At the SevenNet-0 (machine-learned potential) level, CsTlSnF6 [P3m1, #156] shows an E_form of -2.49 eV per atom.

At the DFT (LDA) level, BaLi2S2 [P-3m1, #164] shows an E_form of -1.86 eV per atom.

At the DFT-PBE level, NiCu2Al [P2/m, #10] shows an E_form of -0.24 eV per atom.

According to PET-OMAD-S (machine-learned potential), GeScGa3Te7 [P3m1, #156] (remark: doubtful: it includes the strain energy of another functional's geometry) has an E_form of -0.37 eV per atom.

According to PBE+D3(BJ), GaTe [R3m, #160] has an E_form of -0.31 eV per atom. When GaTe (C2/m) is measured, the formation enthalpy is -78 kJ/mol (298 K, calorimetry).

According to rSCAN, Hf2ZrCr2N5 [I4/mmm] (remark: doubtful: it includes the strain energy of another functional's geometry) has an E_form of -1.50 eV per atom.

At the revTPSS level, In3GaSb4 [R3m, #160] (remark: doubtful: it includes the strain energy of another functional's geometry) shows an E_form of -0.03 eV per atom.

At the PET-OMAD-S+D3(BJ) (machine-learned potential) level, LiGaS2 [Pna2_1, #33] shows an E_form of -1.13 eV per atom.

According to DFT-PBE, In4NPAs2 [Cm] has an E_form of -0.05 eV per atom.

According to DFT-PBEsol, Na2TaNbO6 [R-3, #148] (remark: doubtful: it includes the strain energy of another functional's geometry) has an E_form of -2.62 eV per atom.

At the DFT-PBE level, TiZr2N3 [P-3m1, #164] shows an E_form of -1.72 eV per atom.

According to MACE-MPA-0 (machine-learned potential), NbW7 [Im-3m, #229] has an E_form of -0.03 eV per atom.

According to DFT (r2SCAN), TiSnSe4 [Imma, #74] has an E_form of -0.80 eV per atom.

At the SevenNet-l3i5+D3(BJ) (machine-learned potential) level, Cd3Zn4S4Se3 [R3m] shows an E_form of -0.69 eV per atom.

According to DFT-PBEsol, CoCu3 [Cmmm, #65] has an E_form of 0.12 eV per atom.

At the DFT-PBEsol level, a sheet of As6SSe4Te4 shows an E_form of -0.07 eV per atom.

At the r2SCAN+rVV10 level, NaCl-type SnSb shows an E_form of 0.00 eV per atom.

According to PBE+U, Ni3MoF12 [I4/mmm] has an E_form of -2.28 eV per atom.

According to PBE+U, CsFeTiF6 [Imma, #74] has an E_form of -3.22 eV per atom.

According to MACE-MPA-0 (machine-learned potential), HfNbGeO6 [Imm2, #44] has an E_form of -2.49 eV per atom.

At the DFT (r2SCAN) level, NaMg2Ta3O10 [P4/mmm] shows an E_form of -2.71 eV per atom.

According to PET-MAD-S 1.6 (machine-learned potential), Li2Ca2PAs [Pmm2, #25] has an E_form of -1.06 eV per atom.

At the RPBE level, Ge3Hf3N8 [R3] (remark: doubtful: it includes the strain energy of another functional's geometry) shows an E_form of -0.43 eV per atom.

At the DFT (r2SCAN) level, SrFe2TiO6 [P4/mmm, #123] shows an E_form of -1.98 eV per atom.

According to optB88-vdW, SnSiO4 [C222_1, #20] (remark: doubtful: it relaxed to a cell whose proportions differ from the given one's by over 8%) has an E_form of -2.06 eV per atom.

At the MACE-MPA-0 (machine-learned potential) level, GeNbCSn [R3m, #160] (remark: doubtful: it includes the strain energy of another functional's geometry) shows an E_form of 0.28 eV per atom.

At the optB86b-vdW level, Mn3Co3GaPb [P4mm] shows an E_form of 0.19 eV per atom.

At the PBE+D3(BJ) level, δ-H3AlO3 shows an E_form of -1.79 eV per atom. Experimentally, H3AlO3 (P21/c) has a formation enthalpy of -1293 kJ/mol (298.15 K, HF solution calorimetry).

At the DFT (LDA) level, Sr2ZrSnO6 [Amm2, #38] (remark: doubtful: it includes the strain energy of another functional's geometry) shows an E_form of -3.18 eV per atom.

According to DFT (LDA), YLuSi2O7 [C2, #5] (remark: doubtful: it includes the strain energy of another functional's geometry) has an E_form of -3.66 eV per atom.

At the DFT (LDA) level, K3Mn2Cl7 [I4/mmm, #139] (remark: doubtful: it includes the strain energy of another functional's geometry) shows an E_form of -1.54 eV per atom.

At the DFT (r2SCAN) level, Ag2CuSn [P3m1, #156] shows an E_form of 0.22 eV per atom.